hexagonal Zr$_{3}$IrAu$_{2}$Zn$_{3}$ (space group P$\bar{6}$2m) by PBEsol → calculated band gap 0.00 eV
Be5Se2Te3 (space group I-4m2) by PBEsol → calculated band gap 1.75 eV
rhombohedral CrRu$_{2}$In (space group R$\bar{3}$m) by PBEsol (remark: not the ground state) → calculated band gap 0.00 eV
hexagonal N (space group P6$_{3}$/mmc), +1.5% strain applied along the [11$\bar{2}$0] axis by DD-PBE0 → calculated band gap 14.46 eV; vs observed: N2 (Pa-3): optical gap 8.5 eV (film, 6 K, VUV absorption)